Simulation summary

γ-Si3N4 (space group Fd-3m)
functional: r²SCAN
mean atomic volume: 8.3 Å³/atom
measured: Si3N4 (P63/m): volume = 10.40 Å³/atom (295 K, diffraction)

TiGe2TaO6 (space group Fm-3m)
functional: PBE
remark: doubtful: it includes the strain energy of another functional's geometry
heat of formation: -1.96 eV per atom